RuIrGa2 [P4/mmm] was studied in PET-OMAD-S (machine-learned potential), where its volume equals 13.5 Å3/atom.
Ti₂Cr [Cmcm, no. 63] (+2.4% uniaxial strain along [010], other dimensions held) was studied in PET-MAD-S 1.6 (machine-learned potential), where its lowest zone-center optical phonon frequency (negative if imaginary) equals 125.2 cm⁻¹.
dibismuth triselenide [P3̄m1, no. 164] was studied in rev-vdW-DF2, where its formation energy equals -0.39 eV atom⁻¹. In the lab, Bi2Se3 (R-3m) shows a formation enthalpy of -139.6 kJ/mol (powder, 298 K, EMF of concentration cells).
Within r2SCAN, Pb₂SnS₃ [Immm, no. 71] (+1.5% biaxial strain in the (010) plane) is found to have a calculated energy band gap of 0.29 eV.